DFT results

orthorhombic Co<sub>4</sub>MoPt<sub>2</sub>Ta (space group Amm2, no. 38) by PBEsol → lattice constant a 4.197 Å, lattice constant b 5.374 Å, lattice constant c 8.965 Å
orthorhombic dimolybdenum carbide, Si atom occupying a C lattice site (Si<sub>C</sub>), dopant: Si, 25% by r2SCAN → lattice constant a 4.763 Å, lattice constant b 6.231 Å, lattice constant c 5.477 Å, mean distance from the doped site to its 6 nearest neighbours 2.366 Å, change in volume per atom 8.787 %
hexagonal ordered Mg<sub>0.5</sub>Zn<sub>0.5</sub>O (space group P6<sub>3</sub>mc, no. 186) by r2SCAN → lattice constant a 3.236 Å, lattice constant c 10.42 Å
monoclinic CGe<sub>7</sub>Si<sub>8</sub> (space group Cm, no. 8), Sb atom occupying a Si lattice site (Sb<sub>Si</sub>) (site 6 of 6), on 1 of 24 sublattice sites by r2SCAN → lattice constant a 12.56 Å, lattice constant b 7.589 Å, lattice constant c 9.128 Å, change in volume per atom 1.698 %
trigonal Fe<sub>8</sub>Nb<sub>3</sub>Y (space group P3m1, no. 156) by r2SCAN → lattice constant a 4.963 Å, lattice constant c 8.128 Å
trigonal ordered Ga<sub>0.625</sub>Al<sub>0.375</sub>P<sub>0.375</sub>As<sub>0.625</sub> (space group P3m1, no. 156), In atom occupying a Ga lattice site (In<sub>Ga</sub>) (site 1 of 5), on 1 of 15 sublattice sites by r2SCAN → lattice constant a 3.956 Å, lattice constant c 26.06 Å, mean distance from the doped site to its 4 nearest neighbours 2.565 Å, change in volume per atom 0.956 %
Cd5OS4 (space group I-4m2) by HSE06 → lattice constant a 4.082 Å, lattice constant c 27.92 Å
STeW, As atom occupying a Te lattice site (As<sub>Te</sub>) in a sheet, on 1 of 12 sublattice sites by r2SCAN → lattice constant a 3.357 Å, lattice constant b 5.788 Å, height between the outermost atoms 3.782 Å, mean distance from the doped site to its 3 nearest neighbours 2.565 Å, change in area per atom -0.515 %
Ni2ZrGe2 (space group I4/mmm) by r2SCAN → lattice constant a 3.836 Å, lattice constant c 9.952 Å, density 8.023 g/cm³, mean distance to the nearest neighbour 2.438 Å, shortest distance between two atoms 2.306 Å
NpCo2 (space group Fd-3m), Au substituting for Co, 1 in 16 by PBEsol (remark: doubtful) → lattice constant a 6.887 Å, mean distance from the doped site to its 6 nearest neighbours 2.494 Å
La2Rh4Ga3Al (space group C222), Si substituting for Ga (5-fold site), 1 in 9 by r2SCAN → lattice constant a 6.058 Å, lattice constant b 6.064 Å, lattice constant c 10.17 Å, mean distance from the doped site to its 5 nearest neighbours 2.390 Å, change in volume per atom -0.746 %
trigonal BaO<sub>9</sub>Sr<sub>2</sub>Ti<sub>3</sub> (space group P-3m1, no. 164), Zr atom occupying a Ti lattice site (Zr<sub>Ti</sub>) (site 1 of 2), on 1 of 6 sublattice sites by r2SCAN → lattice constant a 5.629 Å, lattice constant c 6.894 Å, mean distance from the doped site to its 6 nearest neighbours 2.070 Å, change in volume per atom 2.898 %
LiZn2GaO4 (space group I-42m), Ag substituting for Zn, 1 in 8 by r2SCAN → lattice constant a 4.515 Å, lattice constant c 9.011 Å, mean distance from the doped site to its 4 nearest neighbours 2.187 Å, change in volume per atom 1.903 %
monoclinic Al<sub>4</sub>CuNiRu<sub>2</sub> (space group Cm, no. 8), Co atom occupying a Ni lattice site (Co<sub>Ni</sub>), on 1 of 4 sublattice sites by r2SCAN → lattice constant a 5.714 Å, lattice constant b 5.716 Å, lattice constant c 6.884 Å, mean distance from the doped site to its 8 nearest neighbours 2.503 Å, change in volume per atom -0.268 %
tetragonal MoNbW<sub>6</sub> (space group P4/mmm, no. 123), Sc atom occupying a Nb lattice site (Sc<sub>Nb</sub>), on 1 of 4 sublattice sites by r2SCAN → lattice constant a 4.498 Å, lattice constant c 6.369 Å, mean distance from the doped site to its 8 nearest neighbours 2.792 Å, change in volume per atom 0.113 %
trigonal AgAlY (space group P31m, no. 157), Pb atom occupying an Ag lattice site (Pb<sub>Ag</sub>) (next to 6 Al and 3 Y), on 1 of 9 sublattice sites by r2SCAN → lattice constant a 7.355 Å, lattice constant c 4.172 Å, mean distance from the doped site to its 9 nearest neighbours 2.966 Å, change in volume per atom 2.117 %
trigonal AlLaSi<sub>2</sub> (space group P-3m1, no. 164) by r2SCAN → lattice constant a 4.171 Å, lattice constant c 11.54 Å, density 4.242 g/cm³, mean distance to the nearest neighbour 2.644 Å, shortest distance between two atoms 2.411 Å [measured: a = 4.196, c = 11.437 Å (diffraction)]
Rh2O3(II)-type iron(III) oxide, Ni atom occupying a Fe lattice site (Ni<sub>Fe</sub>), on 1 of 16 sublattice sites by r2SCAN (remark: doubtful: the run may have ended in a false, metastable or unconverged electronic or spin state) → lattice constant a 7.224 Å, lattice constant b 4.976 Å, lattice constant c 5.146 Å, mean distance from the doped site to its 6 nearest neighbours 2.046 Å, change in volume per atom -7.700 %
Ti2FeAl3 (space group P63/mmc) by PBEsol → lattice constant a 5.040 Å, lattice constant c 7.910 Å, density 4.439 g/cm³, mean distance to the nearest neighbour 2.577 Å, shortest distance between two atoms 2.453 Å
γ-pentaniobium trisilicide, Rh atom occupying a Si lattice site (Rh<sub>Si</sub>), on 1 of 12 sublattice sites by r2SCAN → lattice constant a 7.564 Å, lattice constant c 5.242 Å, mean distance from the doped site to its 11 nearest neighbours 2.767 Å, change in volume per atom 0.436 %
triclinic Cd<sub>3</sub>Hg<sub>3</sub>MgS<sub>7</sub> (space group P1, no. 1), Al atom occupying a Hg lattice site (Al<sub>Hg</sub>) (site 1 of 3), on 1 of 6 sublattice sites by r2SCAN → lattice constant a 4.149 Å, lattice constant b 9.253 Å, lattice constant c 10.10 Å, mean distance from the doped site to its 4 nearest neighbours 2.289 Å, change in volume per atom -0.920 %
orthorhombic perovskite lanthanum yttrium oxide, Ca atom occupying an Y lattice site (Ca<sub>Y</sub>), on 1 of 8 sublattice sites by r2SCAN → lattice constant a 6.094 Å, lattice constant b 8.547 Å, lattice constant c 5.877 Å, mean distance from the doped site to its 6 nearest neighbours 2.319 Å, change in volume per atom 0.191 %
trigonal Ag<sub>3</sub>LaSb<sub>2</sub> (space group P-3m1, no. 164) by r2SCAN → lattice constant a 4.685 Å, lattice constant c 7.551 Å
1T-zirconium ditelluride, Ru atom occupying a Zr lattice site (Ru<sub>Zr</sub>), on 1 of 9 sublattice sites by r²SCAN+rVV10 → lattice constant a 3.919 Å, lattice constant c 6.777 Å, mean distance from the doped site to its 6 nearest neighbours 2.765 Å, change in volume per atom -2.614 %